DFT-r2SCAN predicts that beta-Mn-type Mo$_{3}$Co$_{2}$N has a maximum local magnetic moment of 1.65 μB, a volume magnetization μ$_{0M}$ of 0.48 T, an absolute spin polarisation at the Fermi level of 53 % and an energy change from FM to the most stable non-FM ordering of 24 meV per magnetic atom.

r2SCAN+U gives BaCu$_{2}$V$_{2}$O$_{8}$ [I-42d, no. 122] a maximum local magnetic moment of 0.71 μB, a volume magnetization μ$_{0M}$ of 0.00 T and an energy change from FM to the most stable non-FM ordering of -13 meV per magnetic atom.

r2SCAN+rVV10 gives Nd5CuBi3 [P63/mcm] (remark: 4f moments left out; the magnetic order is undecided) a maximum local magnetic moment of 0.08 μB, a volume magnetization μ$_{0M}$ of 0.04 T, an absolute spin polarisation at the Fermi level of 6 % and an energy change from FM to the most stable non-FM ordering of 2 meV per magnetic atom.

DFT-r2SCAN predicts that V$_{6}$NiGe [Pm-3, no. 200] has a maximum local magnetic moment of 0.41 μB, a volume magnetization μ$_{0M}$ of 0.35 T, an absolute spin polarisation at the Fermi level of 24 % and an energy change from FM to the most stable non-FM ordering of 9 meV per magnetic atom.

r2SCAN+rVV10 gives SrN2 [I4/mmm] a maximum local magnetic moment of 0.26 μB, a volume magnetization μ$_{0M}$ of 0.00 T, an absolute spin polarisation at the Fermi level of 0.00 % and an energy change from FM to the most stable non-FM ordering of -60 meV per magnetic atom.

DFT-r2SCAN gives BaMnTeO$_{6}$ [P312, no. 149] a maximum local magnetic moment of 2.51 μB, a volume magnetization μ$_{0M}$ of 0.00 T and an energy change from FM to the most stable non-FM ordering of -3 meV per magnetic atom.

As measured, MnPt (P4/mmm) has an ordered moment of 4.3 μB (for Mn, atomically ordered). DFT-r2SCAN predicts that MnPt [P4/mmm, no. 123] has a maximum local magnetic moment of 4.04 μB, a volume magnetization μ$_{0M}$ of 0.00 T, an absolute spin polarisation at the Fermi level of 0.00 % and an energy change from FM to the most stable non-FM ordering of -185 meV per magnetic atom.

DFT-r2SCAN gives G-phase Hf$_{6}$Co$_{16}$Ge$_{7}$ a maximum local magnetic moment of 1.26 μB, a volume magnetization μ$_{0M}$ of 0.00 T, an absolute spin polarisation at the Fermi level of 0.00 % and an energy change from FM to the most stable non-FM ordering of -37 meV per magnetic atom.

Experiment gives YCo3 (R-3m) an ordered moment of 0.8 μB (single crystal, for Co, polarised neutron diffraction). Experiment gives YCo3 (phase not stated) a saturation moment per atom of 0.38 μB (4.2 K, crystalline compound). DFT-r2SCAN predicts that YCo$_{3}$ [Cmcm, no. 63] has a maximum local magnetic moment of 1.87 μB, a volume magnetization μ$_{0M}$ of 0.83 T and an absolute spin polarisation at the Fermi level of 36 %.

r2SCANh predicts that CaV$_{3}$O$_{8}$ [P2$_{1}$/m, no. 11] (remark: the magnetic order is undecided) has a maximum local magnetic moment of 0.42 μB, a volume magnetization μ$_{0M}$ of 0.08 T and an energy change from FM to the most stable non-FM ordering of 0.0 meV per magnetic atom.

DFT-r2SCAN gives Sc$_{2}$Co [I4/mcm, no. 140] a maximum local magnetic moment of 0.87 μB, a volume magnetization μ$_{0M}$ of 0.00 T and an absolute spin polarisation at the Fermi level of 0.00 %.

DFT-r2SCAN gives VMn$_{2}$Ge$_{3}$ [Cmmm, no. 65] a maximum local magnetic moment of 2.70 μB, a volume magnetization μ$_{0M}$ of 0.42 T and an absolute spin polarisation at the Fermi level of 33 %.